DFT results

formula	space group	system	method	remark	result	expt.
2H-tungsten(IV) selenide	P6$_3$/mmc	-	GW (G0W0 from PBE)	-	calculated band gap 1.28 eV	band gap 1.2 eV (2H, bulk, indirect)
SnCdO2	P4/nmm	on the lattice of SnGeO2	rev-vdW-DF2	doubtful	density of states within about 0.2 eV of the Fermi level 0.138 states/eV per atom	-
A15 GaMo$_3$	-	-	PBEsol+SOC	-	density of states within about 0.2 eV of the Fermi level 0.459 states/eV per atom	-
cesium hexafluorotitanate(IV)	P-3m1	-1.2% [1-100] uniaxial strain	PET-OMat-S+D3(BJ) (machine-learned potential)	-	energy relative to the unstrained cell 0.320 meV/atom; uniaxial stress, positive in tension -0.447 GPa	-
cadmium metastannate	Pnma	-	DFT (LDA)	doubtful: it includes the strain energy of another functional's geometry	energy of formation -1.78 eV/atom	-
PbZnSSe	Pmm2	-	DFT (PBEsol)	-	volume 24.9 Å³/atom	-
NiLu$_3$O$_6$	Cmc2$_1$	-	DFT (r2SCAN)	-	largest spin moment on one atom 1.880 μB	-
Co2RuPtSi8	Pmm2	-	DFT (r2SCAN)	-	volume 13.9 Å³/atom	-
high quartz (silicon(IV) oxide)	-	under biaxial strain of -2% in the (0001) plane	DFT (PBE)	doubtful	hole mass (harmonic mean over directions) 2.232 m_e	-
InGaAl2Se6	R3	-	PET-MAD-S 1.6 (machine-learned potential)	without LO-TO splitting	top optical phonon 303 cm-1	-
MgAl2S4	Fd-3m	+1% biaxial strain in the (001) plane, other dimensions held	DFT (PBE)	-	calculated band gap 2.61 eV	unstrained MgAl2S4 (Pnma): band gap 4.14 eV (single crystal, 300 K, optical energy gap)
WIrO$_5$	Amm2	-	r2SCAN+rVV10	-	density of states within about 0.2 eV of the Fermi level 0.231 states/eV per atom	-